Calculated properties

- Hf2Pd (I4/mmm, #139), on the lattice of Hf2Au: PBE+SOC density of states within about 0.2 eV of the Fermi level 0.785 states/eV per atom, mean Fermi velocity 3.732 10⁵ m/s
- MoSSe (P-3m1, #164), +1.6% biaxial strain in the (0001) plane: LDA (remark: doubtful: the gap is so narrow that the bands may be inverted) electron effective mass 0.57 m_e
- ordered Mg0.5Zn0.5S0.75Se0.25 (P3m1, #156), +1.6% biaxial strain in the (0001) plane, other dimensions held: PBEsol mean distance to the nearest neighbour 2.413 Å, shortest distance from S to its first shell of neighbours 2.337 Å, longest distance from S to its first shell of neighbours 2.477 Å
- ordered Ta0.2Nb0.8As (C2/m, #12): optB88-vdW formation energy -0.25 eV/atom
- PbSTe5Zn5 (P3m1, #156): rev-vdW-DF2 (remark: doubtful: it includes the strain energy of another functional's geometry) formation energy -0.39 eV/atom
- GeO10Zr4 (I4/mmm, #139): PBEsol lattice constant a 3.551 Å, lattice constant c 25.13 Å, density 6.261 g/cm³, mean distance to the nearest neighbour 2.168 Å, shortest distance from O to its first shell of neighbours 2.138 Å, longest distance from O to its first shell of neighbours 2.550 Å
- Cl6Cs2PbSn (P4/mmm, #123): vdW-DF-cx theoretical smallest direct gap 1.421 eV
- face-centered cubic Ag, at 4.5 GPa: SCC-DFTB (tight binding) volume 18.5 Å³/atom [experimental value: Ag (Fm-3m) at ambient pressure: volume 16.87 Å³/atom (diffraction)]